When beta′-AgZn (space group Pm-3m) (ε = +1% along [111], all other strain components zero) is calculated with PBE+D3, the density of states N(E) averaged over approximately EF ± 0.2 eV is 0.251 states/eV per atom and the average band velocity magnitude at EF is 14.05 10⁵ m/s.
When CrNiAs (space group P-62m) (-1.2% biaxial strain in the (0001) plane) is calculated with LAK, the density of states N(E) averaged over approximately EF ± 0.2 eV is 0.252 states/eV per atom, the spin polarisation near the Fermi level is 3.30 % and the largest atomic spin magnetic moment is 3.381 μB. Experiment gives unstrained CrNiAs (P-62m) an ordered moment of 1.25 μB (powder, for Cr, neutron diffraction).
When TiZn (space group P-6m2) is calculated with AM05, the density of states N(E) averaged over approximately EF ± 0.2 eV is 0.587 states/eV per atom, the average band velocity magnitude at EF is 3.614 10⁵ m/s and the energy relative to the CsCl-type phase is 163.5 meV atom⁻¹.
We ran GGA-PBEsol on tetragonal LaPd₂Ge₂ (space group I4/mmm) (ε = -4.5% along [001], all other strain components zero) and found that its density of states N(E) averaged over approximately EF ± 0.2 eV is 0.479 states/eV per atom, its elastic strain energy is 23.34 meV atom⁻¹ and its uniaxial stress (tension positive) is -9.090 GPa.
We ran LDA on trigonal PdMoTe₄ (space group P-3m1) (at a pressure of 0.5 GPa) and found that its density of states N(E) averaged over approximately EF ± 0.2 eV is 0.631 states/eV per atom.
We ran PW91 on rhombohedral NbTaC₂ (space group R-3m) (constrained to the NbVC₂ lattice) and found that its density of states N(E) averaged over approximately EF ± 0.2 eV is 0.307 states/eV per atom and its average band velocity magnitude at EF is 7.883 10⁵ m/s.
We ran LAK on rutile-type tungsten(IV) oxide (+3% isotropic strain within the (001) plane) and found that its density of states N(E) averaged over approximately EF ± 0.2 eV is 0.195 states/eV per atom.
We ran GGA-PBE on trigonal Ge₂V₂Te₅ (space group P-3m1) (remark: doubtful) and found that its density of states N(E) averaged over approximately EF ± 0.2 eV is 0.796 states/eV per atom.
We ran GGA-PBEsol on rhombohedral Ti₄MoN₅ (space group R-3m) (remark: doubtful) and found that its density of states N(E) averaged over approximately EF ± 0.2 eV is 0.410 states/eV per atom.
When ε-FeSi-type nickel monosilicide (+2.4% isotropic strain within the (001) plane) is calculated with rSCAN, the density of states N(E) averaged over approximately EF ± 0.2 eV is 0.284 states/eV per atom.
We ran r2SCAN+D3(BJ)-ATM on cubic SiSn (space group Fm-3m) and found that its density of states N(E) averaged over approximately EF ± 0.2 eV is 0.499 states/eV per atom, its average band velocity magnitude at EF is 12.95 10⁵ m/s, its Voigt–Reuss–Hill shear modulus is 28.45 GPa, its VRH Young's modulus is 75.92 GPa, its relative energy vs. the Pmm2 polymorph is 244.2 meV atom⁻¹ and its ν_VRH is 0.334.
When CaLaBi2O6 (space group Fm-3m) is calculated with optB88-vdW (remark: doubtful), the density of states N(E) averaged over approximately EF ± 0.2 eV is 0.561 states/eV per atom.